PET-MAD-S 1.6 (machine-learned potential) gives PbMgSeTe (P3m1) an average volume per atom of 36.6 Å3/atom.

SevenNet-0 (machine-learned potential) gives La₆HgInC₂ (P4/mmm) an E_f of -0.36 eV atom⁻¹.

rigid-ion Morse (force field) predicts that MgZnO₂ (R3̄m) (uniaxial [11̄00] strain of +2%) has a lowest optical-branch frequency at the BZ center (negative for an imaginary mode) of 178.6 cm^-1.

PBEsol gives CdInAlO₄ (R3m) ((0001) plane strained biaxially by +1.5%) an E_strain of 3.438 meV/atom and a mean biaxial stress (tension positive) of 3.126 GPa.

PBE gives a sheet of NbW2S5Se (-1.5% uniaxial strain along a shortest lattice vector) a DOS within ~0.2 eV of EF of 0.387 states/eV per atom, an E_strain of 2.957 meV/atom and a uniaxial stress (tension positive) of -1.907 N/m.

PBEsol gives Cr₃TaCN₃ (P3m1) (uniaxial [0001] strain of +0.8%) a cell length a of 2.756 Å, a c lattice constant of 10.64 Å, a crystal density of 9.275 g/cm3, a mean distance to the closest neighbouring atom of 2.041 Å, a distance from nitrogen to the closest atom in its first coordination shell of 2.016 Å and a maximum first-shell N–neighbour separation r_max of 2.194 Å.

In the lab, AgBr (Fm-3m) shows a volume of 24.07 Å³/atom (diffraction). AM05 gives rocksalt AgBr an average volume per atom of 23.3 Å3/atom.

PBE gives Li₄CuInSn₂ (R3̄m) a DOS within ~0.2 eV of EF of 0.333 states/eV per atom.

PBEsol gives LiSbS₂ (C2/c) ((100) plane strained biaxially by -1%) a maximum first-shell Li–neighbour separation r_max of 2.708 Å and a (100) out-of-plane strain of 0.627 %.

PBE predicts that Y₂HfTiO₇ (Cm) ((010) plane strained biaxially by -3%) has a maximum first-shell Ti–neighbour separation r_max of 1.918 Å and a (010) out-of-plane strain of 4.058 %.

PBE predicts that LaAgOS (P3m1) (under biaxial strain of +1.6% in the (0001) plane, other dimensions fixed) has a calculated smallest valence-to-conduction band gap at the same k-point of 0.265 eV.

r2SCAN predicts that hexagonal NbB₂ (uniaxial [0001] strain of +1%) has a DOS within ~0.2 eV of EF of 0.337 states/eV per atom, a ⟨vF⟩ of 8.524 10⁵ m/s, an E_strain of 1.052 meV/atom and a σ (uniaxial, tension positive) of 3.524 GPa.

HSEsol gives InAlO₃ (R32) a calculated smallest valence-to-conduction band gap at the same k-point of 4.481 eV.

vdW-DF predicts that NiPtAg₂Co₄ (P4/mmm) has a net magnetization of 0.95 μB per atom.

As measured, Mg3P2 (Ia-3) has a band gap of 1.6 eV (approximate value). PBE0@PBE predicts that Mg₃P₂ (P3̄m1) has a calculated smallest valence-to-conduction band gap at the same k-point of 3.227 eV.

PBE gives PbSnSTe (Pmmn) an E_f of -0.38 eV atom⁻¹.

PBE predicts that SrTi₂B₂O₇ (R32) (uniaxial [112̄0] strain of +3%) has a maximum site-projected spin moment of 0.784 μ_B.

PET-OMat-S (machine-learned potential) gives AuCuIn2Sn4 (P-3m1) a lowest optical-branch frequency at the BZ center (negative for an imaginary mode) of 32.60 cm^-1.

LDA gives HfS (P63mc) an E_f of -1.26 eV atom⁻¹.

LDA gives FeCo₉ (P6̄m2) (under an applied pressure of 4.5 GPa) a DOS within ~0.2 eV of EF of 1.025 states/eV per atom, a spin polarisation in the vicinity of the Fermi level of -42.91 % and a maximum site-projected spin moment of 2.068 μ_B.

PBEsol gives Co₂Ni₂BiAs₃ (Pmm2) (under an applied pressure of 20 GPa) an average volume per atom of 13.3 Å3/atom.

PBE gives Zr₂Nb₃N₅ (R3̄m) (under an applied pressure of 20 GPa) a DOS within ~0.2 eV of EF of 0.383 states/eV per atom.

PBEsol predicts that Ta₃V₇Ge₆ (P6̄2m) (under biaxial strain of +4.5% in the (101̄0) plane, other dimensions fixed) has a mean distance to the closest neighbouring atom of 2.559 Å, a distance from tantalum to the closest atom in its first coordination shell of 2.614 Å and a maximum first-shell Ta–neighbour separation r_max of 3.375 Å.

PBE+D3(BJ) predicts that Al4P2BiSb (Pmm2) (-2.4% uniaxial strain along [010]) has an average volume per atom of 24.9 Å3/atom.